Calculated properties

formula, symmetry, system, method, remark, result, measured
Cd2Hg3ZnTe6, P3m1, P3m1 order with 30% unlike pairs, LDA, doubtful: it includes the strain energy of another functional's geometry, energy relative to the P3m1 order with 20% unlike pairs 0.547 meV/atom, -
CdGeP2, R3m, -, GGA-PBEsol, -, density 4.508 g/cm³; mean distance to the nearest neighbour 2.366 Å; lattice constant a 4.008 Å; lattice constant c 19.62 Å; mean distance from the Ge site to its 4 nearest neighbours 2.429 Å, "CdGeP2 (chalcopyrite, I-42d): density = 4.48 g/cm³"
AlCoGaPd, P4mm, -, LAK, -, net magnetic moment 0.26 μB/atom, -
O4TaV, Pmn2_1, keeping the TaNbO4 lattice, HSEsol, -, largest spin moment on one atom 1.502 μB, -
BaO6PbTi2, P4mm, -, GGA-PBE, -, volume 14.3 Å³/atom, -
Co4HfMo, F-43m, -, GGA-PBEsol, -, volume 12.3 Å³/atom, -
N3Nb2Ta, P-6m2, -, GGA-PBEsol, -, formation energy -1.37 eV/atom, -
Cd6SnSe7, I4/mmm, -, PET-OMat-S (machine-learned potential), -, volume 24.3 Å³/atom, -
O5VW, Pmc2_1, -, GGA-PBEsol, -, volume 15.6 Å³/atom, -
MoFe2B4, Immm, -, PET-OMat-S (machine-learned potential), -, formation energy -0.39 eV/atom, -
CsH2O4P, P2_1, (001) plane strained biaxially by -1.6%, r²SCAN, without LO-TO splitting, highest zone-center phonon frequency 2854 cm-1, "unstrained CsH2O4P (P21): highest zone-centre phonon = 2680 cm⁻¹ (80 K, Raman)"
BTa, Fm-3m, -, GGA-PBEsol, -, density 13.43 g/cm³; mean distance to the nearest neighbour 2.280 Å; lattice constant a 4.561 Å; mean distance from the B site to its 6 nearest neighbours 2.280 Å, "BTa (orthorhombic, Cmcm): density = 14.29 g/cm³ (X-ray density)"